DFT results

1. zinc-blende Si$_{0.5}$Ge$_{0.5}$(110) surface, H-passivated thin film, t = 5.9 Å: HSE06@PBE calculated energy gap 2.2 eV [lab value: Si0.5Ge0.5 (alloy, amorphous): optical gap = 1.45 eV (film, hydrogenated a-Si,Ge:H, about 50 at.% Ge, glow discharge, Tauc plot)]
2. ordered In$_{0.5}$GaAl$_{0.5}$O$_{3}$ [R3], neutral In vacancy (V$_\text{In}$), 40 atoms per supercell: DFT-PBEsol mean outward relaxation of the nearest neighbours around the defect 0.106 Å, maximum host-atom displacement Δr$_{max}$ 0.326 Å
3. 2H-SiC [P63mc], (11-20) surface, 9.2 Å film, hydrogen-capped: DFT-r2SCAN slab thickness between the outermost non-H nuclei 7.651 Å, smallest separation between two non-hydrogen atoms 1.865 Å
4. In2TeSe [R3m], sheet, 1 layer: r²SCAN+D3(BJ) (remark: doubtful) electron affinity (EA) 4.0 eV
5. Ta$_{2}$Nb$_{4}$O$_{15}$ [Cm]: DFT-r2SCAN crystal density 5.980 g cm⁻³, a 12.65 Å, b 7.036 Å, lattice parameter c 7.157 Å, lattice parameter β (conventional cell) 121.9 deg, average distance d$_{avg}$ from Ta to the 5 nearest atoms 1.997 Å
6. hafnium diselenide [P6$_{3}$/mmc], sheet, 4 ML: PBE+D3(BJ) energy of cleavage 0.4 J m⁻²
7. CeZrO$_{2}$S$_{2}$ [R3m]: PBE+D3(BJ) volume per atom 18 Å^3/atom
8. Al$_{2}$In$_{4}$N$_{3}$P$_{3}$ [Cm]: PET-OMat-S (machine-learned potential) bulk modulus B 85 GPa
9. ordered W$_{0.5}$Mo$_{0.5}$Se$_{2}$ [P-6m2], ε$_{biaxial}$ = -1.6%, strain plane (0001): PBE+D3(BJ) a 3.227 Å, lattice parameter c 12.83 Å
10. As$_{2}$SeS$_{2}$, sheet: DFT-PBEsol E$_{vac}$ − E$_{VBM}$ 5.7 eV
11. ordered Hg$_{0.5}$Zn$_{0.5}$S [Cm], neutral S vacancy (V$_\text{S}$) (next to 3 Hg and 1 Zn), +0.5% biaxial strain in the (10-10) plane of the ordered structure, 32-atom supercell, referenced to the pure elements: PET-OMat-S+D3(BJ) (machine-learned potential) defect formation enthalpy ΔH$_{f}$ 0.9 eV
12. Al$_{2}$InGa$_{9}$Se$_{12}$ [P31m]: PBE+D3(BJ) formation enthalpy -0.6 eV/atom
13. MnFeCoNi$_{5}$ [P4/mmm]: DFT-PBEsol electronic density of states near the Fermi level (within about 0.4 eV) 0.920 states/eV per atom, electron spin polarization in an energy window around E$_{F}$ -15.47 %, largest local spin magnetic moment μ$_{spin}$ 3.054 Bohr magnetons
14. BaAg2O2 [I41/amd]: PBEsol0 calculated widest band gap in the vicinity of the Fermi level 3.732 eV, calculated energy gap between occupied and unoccupied states 3.732 eV
15. iron platinum [R-3m]: PET-OMat-S (machine-learned potential) volume per atom 13 Å^3/atom [lab value: FePt (P4/mmm): volume = 13.80 Å³/atom (diffraction)]
16. InAuSn8 [C222]: DFT (LDA) formation enthalpy 0.0 eV/atom